DFT results

InPt₇ in Fm3̄m, no. 225 was studied in DFT-r2SCAN, where its enthalpy of formation equals -0.2 eV atom⁻¹.

Kr in Fm-3m (+3% biaxial strain in the (111) plane) was studied in mBEEF, where its electron effective mass m* equals 0.55 m_0. Experiment gives unstrained Kr (solid, Fm-3m) an electron mass of 0.5 m_e (from Wannier series of methyl iodide impurity, impurity absorption spectra).

NiZr₂S₄ in Cm, no. 8 (-4.5% uniaxial strain along [010], other dimensions held) was studied in DFT-HSE06, where its calculated band gap equals 0.4 eV.

Within SCAN, Ca₂SrTe₃ in P3̄m1, no. 164 is found to have a hole effective mass mh* harmonically averaged over directions of 0.356 m_0 and an optical transition energy (median) of 5.355 eV.

Within DFT-r2SCAN, Mn₃HgSe₃Te in P3m1, no. 156 (spins alternating (11-20) planes) is found to have a maximum site-projected spin moment of 4.430 Bohr magnetons and an energy difference ΔE with respect to the ferromagnetically initialised state of -86.10 meV per Mn atom.

Ni₂TaIn in P4/mmm, no. 123 was studied in mBEEF, where its enthalpy of formation equals -0.2 eV atom⁻¹.

C₁₂H₈AgN₅O₃ in C2, no. 5 was studied in PET-OMat-S+D3(BJ) (machine-learned potential), where its V/N equals 11 Å³ per atom. Measurements on it find a volume of 11.46 Å³/atom (293 K, diffraction).

Within PET-MAD-S 1.6 (machine-learned potential), LiScRhPt in F-43m (on the lattice of MgScRhPt) is found to have a VRH shear modulus G of 35.14 GPa, a Young's modulus (Voigt–Reuss–Hill average) of 92.91 GPa, an elastic stiffness c11 of 117.4 GPa, an elastic stiffness c12 of 71.80 GPa, an elastic stiffness c44 of 46.99 GPa and a polycrystalline Poisson's ratio ν (Hill average) of 0.322.

Mg₂Ba₂As₂O in I4/mmm, no. 139 was studied in DFT-r2SCAN, where its hole effective mass mh* harmonically averaged over directions equals 0.519 m_0.

CoPb₂TeO₆ in R3̄, no. 148 (+1.2% uniaxial strain along [0001]) was studied in PBEsol+DMFT, where its max. long-lived d moment (PM state) equals 2.857 Bohr magnetons and its largest instantaneous d-electron local moment equals 2.883 Bohr magnetons.

InLaGeN₂O₂ in P3m1, no. 156 was studied in WC, where its calculated minimum direct energy gap equals 1.120 eV.

VNbIn₂O₈ in P2, no. 3 (on the lattice of In2TaNbO8) was studied in DFT (LDA), where its calculated minimum direct energy gap equals 2.136 eV.